Simulation summary

Calculations on La₂YLuO₆ (space group P3m1, trigonal) (ε_biax = -3% in the (0001) plane) with DFT-r2SCAN yield an electron effective mass of 1.50 m_e.
With MACE-MPA-0 (machine-learned potential), we obtain for Pb₂ZrSnO₆ (space group P4/mmm, tetragonal) (under an applied pressure of 15 GPa) a V/N of 13.3 A^3/atom.
Calculations on RuCoNi₂Si₈ (space group Cmmm, orthorhombic) (under an applied pressure of 12 GPa) with DFT-PBE yield a cell parameter a of 7.599 Å, a lattice parameter b of 10.76 Å, a lattice parameter c of 3.751 Å, a ρ of 5.438 g cm⁻³, an average nearest-neighbor distance of 2.288 Å and a distance from silicon to the closest atom in its first coordination shell of 2.272 Å.
Calculations on anatase-type ZrO2 (space group I41/amd) (-3% biaxial strain in the (110) plane, other dimensions held) with DFT-PBE yield an electron effective mass of 0.57 m_e.
With MACE-MPA-0 (machine-learned potential), we obtain for breithauptite (nickel monoantimonide) (space group P6₃/mmc, hexagonal) a V/N of 17.7 A^3/atom. As measured, it has a volume of 17.28 Å³/atom (diffraction).
Calculations on Bi2TaNbO8 (space group Pm) (+3% uniaxial strain along [100], other dimensions held) with DFT-PBEsol yield a theoretical band gap Eg of 2.13 eV.
Calculations on NbW4 (space group Fmmm) (-1% uniaxial strain along [010]) with DFT-PBEsol yield a V/N of 15.9 A^3/atom.
Calculations on Zn5Se2Te3 (space group R3m) (+2% biaxial strain in the (10-10) plane, other dimensions held) with Stillinger-Weber (force field) yield an energy relative to the unstrained structure of 9.575 meV/atom and an average in-plane stress (tensile positive) of 2.825 GPa.
With DFT-PBEsol, we obtain for a 2D sheet of platinum(IV) selenide (PtSe₂) (biaxial strain ε∥ = +1.5%) a min. optical phonon freq. at Γ (imag. as negative) of 176.3 cm-1.
With PET-OMat-S (machine-learned potential), we obtain for Pd2PSb2Cl (space group P21) a shear modulus (VRH average) of 19.78 GPa, a VRH Young's modulus of 54.54 GPa, a VRH Poisson's ratio of 0.379, a speed of sound (longitudinal, polycrystalline) of 3.840 km s⁻¹, a transverse acoustic velocity vT in polycrystalline form of 1.697 km s⁻¹ and a Debye temperature ΘD from the average sound velocity of 206.5 K.
With DFT-r2SCAN, we obtain for α-dicobalt silicide (FM spin arrangement) (remark: doubtful: it includes the strain energy of another functional's geometry) a formation enthalpy of -0.33 eV atom⁻¹. As measured, Co2Si (Pnma) has a formation enthalpy of -115 kJ/mol (298 K).
With rVV10, we obtain for MgHfAs₂ (space group I4̄2d, tetragonal) a formation enthalpy of -0.49 eV atom⁻¹.
Calculations on tetragonal lead(II) titanate with DFT-r2SCAN yield a theoretical direct band gap of 3.108 eV.
Calculations on metallic silver (Ag) (space group R3̄m, rhombohedral) (under uniaxial strain of -3% in the [11̄00] direction) with DFT-PBEsol (remark: doubtful) yield an energy relative to the unstrained structure of 5.773 meV/atom.
Calculations on wolframite-type scandium orthotantalate (space group P2/c, monoclinic) (under uniaxial strain of +1.5% in the [001] direction) with DFT-PBE yield a theoretical direct band gap of 3.948 eV.
With DFT-PBEsol, we obtain for GdCu5 (space group P6/mmm) a density of states at the Fermi level of 0.623 states/eV per atom and a spin polarization ratio near the Fermi energy of 7.54 %.
With HSE06@PBE, we obtain for Mg₂Cd₂SeTe₃ (space group Cm, monoclinic) (+1.6% strain along [001], no Poisson relaxation) a theoretical direct band gap of 1.901 eV.
With DFT-PBEsol, we obtain for a 2D sheet of MnBiSbTe₄ an electron effective mass of 0.70 m_e.
With DFT-PBEsol, we obtain for YSc₃GaN₅ (space group R3m, rhombohedral) (constrained to the YSc₃InN₅ lattice) an average nearest-neighbor distance of 2.279 Å and a mean distance d_avg of the 6 nearest atoms from the Ga site of 2.233 Å.
Calculations on CdZnSSe (space group R3m, rhombohedral) (ε_biax = -0.5% in the (0001) plane) with DFT-PBEsol yield a perpendicular strain ε⊥ along the (0001) normal of 0.366 %.
With DFT-r2SCAN, we obtain for TiV₂W₃N₆ (space group Imm2, orthorhombic) a cell parameter a of 5.514 Å, a lattice parameter b of 8.498 Å, a lattice parameter c of 4.896 Å, a ρ of 11.37 g cm⁻³, an average nearest-neighbor distance of 2.122 Å and a distance from tungsten to the closest atom in its first coordination shell of 2.121 Å.
Calculations on orthorhombic barium indium oxide with DFT-r2SCAN (remark: doubtful) yield a reciprocal of the direction-averaged inverse hole effective mass of 0.718 m_e.
Calculations on GeSi3 (space group R3m) (at 1 GPa) with DFT-PBE yield a V/N of 21.0 A^3/atom.
Calculations on In2PSb (space group P-4m2) with DFT (LDA) yield a formation enthalpy of -0.11 eV atom⁻¹.
Calculations on L10 TiGa (space group P4/mmm, tetragonal) with DFT-PBEsol yield a near-Fermi-level density of states (DOS, window half-width ≈ 0.2 eV) of 0.703 states/eV per atom and a mean magnitude of the group velocity on the Fermi surface of 4.222 10⁵ m/s.
Calculations on CdNiCl4 (space group C2/m) (-1.2% uniaxial strain along [010]) with DFT (LDA) yield a net magnetic moment μ of 0.33 μB/atom.
With DFT-PBEsol, we obtain for Mg₃ZnO₄ (space group R3̄m, rhombohedral) (remark: doubtful: it includes the strain energy of another functional's geometry) an energy relative to the P21/m phase of 1.81 meV/atom.
With DFT-PBE, we obtain for manganese tetraboride (MnB₄) (space group Immm, orthorhombic) (nonmagnetic calculation) (remark: doubtful: it includes the strain energy of another functional's geometry) an energy difference ΔE with respect to the ferromagnetically initialised state of 71.99 meV per Mn atom.
With DFT-PBEsol, we obtain for W₂TiVO₈ (space group Cm, monoclinic) (remark: doubtful: it relaxed to a cell whose proportions differ from the given one's by over 8%) a V/N of 10.5 A^3/atom.
Calculations on WMoO₆ (space group Imma, orthorhombic) (ε_biax = +3% in the (001) plane) with PET-MAD-S 1.6 (machine-learned potential) yield a V/N of 14.5 A^3/atom.
Calculations on KCr₄F₁₃ (space group I4̄, tetragonal) with PBE+U yield a V/N of 12.1 A^3/atom.
Calculations on cubic antiperovskite Ca₃SbN with PET-OMat-S (machine-learned potential) (remark: without LO-TO splitting) yield a highest-frequency Γ mode without LO–TO splitting of 310 cm-1.